crystal, symmetry, system, method, remark, result, experiment
Ti2Si5C7, R3m, -, LAK, -, calculated bandgap energy 1.42 eV, -
TaPd6Al, P4/mmm, uniaxially strained by +1% along [001], SG4, -, average volume per atom 14.6 Å³ per atom, -
B2 CoFe, -, "+1.6% uniaxial deformation along [001], cell otherwise fixed", PBEsol+SOC, -, net spin moment 2.25 μB/atom, "unstrained CoFe (CuZn type, Pm-3m): saturation moment per atom = 2.35 μB (0 K, ordered state)"
urea phase IV (CH4N2O), -, under 0.5 GPa, PET-MAD-S 1.6+D3(BJ) (machine-learned potential), doubtful: it relaxed to a cell whose proportions differ from the given one's by over 8%, lowest ω_opt(Γ) (< 0 if imaginary) 71.34 cm-1, -
FeCo2Te4, C2/m, -, HSE06, -, calculated bandgap energy 0.00 eV, -
C17H13F3O5S, P-1, -, HISS, doubtful, electron band mass 4.22 m0, -
NaCl-type stannous telluride, -, uniaxially strained by +1.5% along [111], r2SCAN, -, average volume per atom 32.5 Å³ per atom, unstrained SnTe (Fm-3m): volume = 31.55 Å³/atom (diffraction)
Mo2Au, I4/mmm, -, PBEsol, -, D(E) averaged from about 0.2 eV below to about 0.2 eV above EF 0.735 states/eV per atom; ⟨vF⟩ 5.486 10⁵ m/s, -
Pt7Cu, Fm-3m, under 5 GPa, rSCAN, -, D(E) averaged from about 0.2 eV below to about 0.2 eV above EF 1.153 states/eV per atom, -
YbRuO3, Pnma, -, r2SCAN, -, net spin moment 0.40 μB/atom, -
Gd2Cu2In, P4/mbm, -, HSE12s, -, calculated bandgap energy 0.00 eV, -
C2H4N2S2, P21/c, -, LDA, -, electron band mass 1.21 m0, -